DFT results

According to r²SCAN, Fe2Ni3Al3 (space group Amm2) (remark: doubtful: the cell and its end members may not have kept one structure) has a ΔH_mix relative to Fe5Al3 (Cmmm) and Ni5Al3 (Cmmm) of -48.43 meV atom⁻¹. According to MACE-MPA-0+D3(BJ) (machine-learned potential), Zr2N2ClI (space group Pmm2) has an average volume per atom of 22.3 Å³ per atom. According to PBEsol, a (010) slab of Sc3AsTe3 (space group P21/m) (7.9 Å film) has a calculated Eg (direct) of 0.520 eV. At the r2SCAN+D3(BJ) level, the neutral iodine vacancy (site 2 of 2) in β-bismuth monoiodide (24-atom cell) shows a calculated largest energy gap near the Fermi level of 0.516 eV and a calculated energy gap between occupied and unoccupied states of 0.000 eV. Experiment gives BiI (C2/m) a band gap of 0.12 eV (at 316 K, by angle-resolved photoemission, on a single crystal).